First-principles data

| formula | symmetry | case | theory | remark | result | measured |
|---|---|---|---|---|---|---|
| tetragonal Ba2SnTiO6 | P4/mmm, No. 123 | -1% biaxial strain in the (110) plane | PBE | doubtful | electron effective mass 0.42 m0 | - |
| LuPtGa2 | P4/mmm | - | PET-OMat-S (machine-learned potential) | - | lowest zone-center optical phonon frequency (negative if imaginary) 60.69 cm^-1 | - |
| Fe3Co4Ni2Sn3 | P-3m1 | - | PBE | - | formation energy -0.01 eV per atom | - |
| orthorhombic Li4Pd3AuPb4 | C222, No. 21 | - | SevenNet-0 (machine-learned potential) | - | cell volume per atom 21.5 Å³/atom | - |
| trigonal Pb3HfTi2O9 | P-3m1, No. 164 | -2% biaxial strain in the (10-10) plane | MACE-MPA-0 (machine-learned potential) | - | energy difference ΔE with respect to the unstrained lattice 8.521 meV/atom; average in-plane stress (tensile positive) -5.317 GPa | - |
| monoclinic Na2PbO2 | C2/c, No. 15 | - | SevenNet-l3i5 (machine-learned potential) | - | cell volume per atom 20.6 Å³/atom | - |
| trigonal InGaPBi | P3m1, No. 156 | - | PBE | - | cell volume per atom 29.6 Å³/atom | - |
| hexagonal AlB2N3 | P63mc, No. 186 | +1% biaxial strain in the (0001) plane, other dimensions held | GW (G0W0 from PBEsol) | - | computed bandgap 5.40 eV | - |
| orthorhombic CoAuSn8 | C222, No. 21 | - | PET-OMat-S (machine-learned potential) | - | lowest zone-center optical phonon frequency (negative if imaginary) 40.11 cm^-1 | - |
| CdFeOS | R3m | -1% uniaxial strain along [0001] | PBEsol | - | Fermi velocity averaged over the Fermi surface 1.828 10⁵ m/s; spin polarization ratio near the Fermi energy -56.09 %; largest atomic spin magnetic moment 3.282 μ_B; energy difference ΔE with respect to the unstrained lattice 0.211 meV/atom; σ (uniaxial, tension positive) -0.677 GPa | - |
| B2 LuIr | Pm-3m | +1% biaxial strain in the (001) plane | MS2 | - | energy difference ΔE with respect to the unstrained lattice 2.626 meV/atom; average in-plane stress (tensile positive) 2.471 GPa | - |
| orthorhombic Ni4ZnO5 | Immm, No. 71 | +3% biaxial strain in the (001) plane, other dimensions held | SevenNet-0 (machine-learned potential) | - | energy difference ΔE with respect to the unstrained lattice 21.51 meV/atom; average in-plane stress (tensile positive) 11.97 GPa | - |
| trigonal Mo3PdPt2Si3 | P3m1, No. 156 | - | PBE | - | D_calc 9.106 g cm⁻³; mean nearest-neighbour (NN) spacing 2.474 Å; lattice parameter along the a axis 4.090 Å; length of lattice vector c 10.93 Å; mean distance d_avg of the 8 nearest atoms from the Pd site 2.675 Å | - |
| Heusler FeCo2Ge | Fm-3m, No. 225 | - | r2SCAN | - | Fermi velocity averaged over the Fermi surface 9.795 10⁵ m/s; largest atomic spin magnetic moment 3.106 μ_B | - |
| half-Heusler TiNiSi | - | - | PBEsol | - | bulk modulus B 168 GPa | - |
| trigonal Ga3AlN4 | P3m1, No. 156 | - | PBEsol | - | cell volume per atom 11.5 Å³/atom | - |
| LaSb2As3 | P-6m2 | +1.5% biaxial strain in the (10-10) plane | LDA | - | computed bandgap 0.00 eV | - |
| orthorhombic Ba2FeNbO6 | Amm2, No. 38 | - | PBEsol | - | total magnetic moment per atom 0.43 μB per atom | - |
| hexagonal Hf2N2S | P63/mmc, No. 194 | - | HSE06@PBE | - | computed bandgap 1.86 eV | - |
| monoclinic Li2FeO3 | C2/m, No. 12 | +2% biaxial strain in the (001) plane | PET-OMat-S (machine-learned potential) | - | energy difference ΔE with respect to the unstrained lattice 5.814 meV/atom; average in-plane stress (tensile positive) 5.005 GPa | - |
| rhombohedral YAlO3 | R-3, No. 148 | - | PBE | - | formation energy -3.15 eV per atom | YAlO3 (perovskite, Pnma): formation enthalpy -1813.4 kJ/mol (298 K) |
| monoclinic Ga2Al2P3As | Pm, No. 6 | - | PBEsol | - | lattice parameter along the a axis 6.745 Å; length of lattice vector b 3.895 Å; length of lattice vector c 12.91 Å; D_calc 3.591 g cm⁻³; mean nearest-neighbour (NN) spacing 2.372 Å; β angle of the conventional unit cell 100.0 deg | - |
| zinc blende MgTe | - | - | PBEsol+D3(BJ) | - | cell volume per atom 32.8 Å³/atom | MgTe (P63mc): volume 33.00 Å³/atom (diffraction) |
| monoclinic MnFe2Ni | C2/m, No. 12 | -1% biaxial strain in the (001) plane | PBEsol | doubtful | total magnetic moment per atom 0.51 μB per atom | - |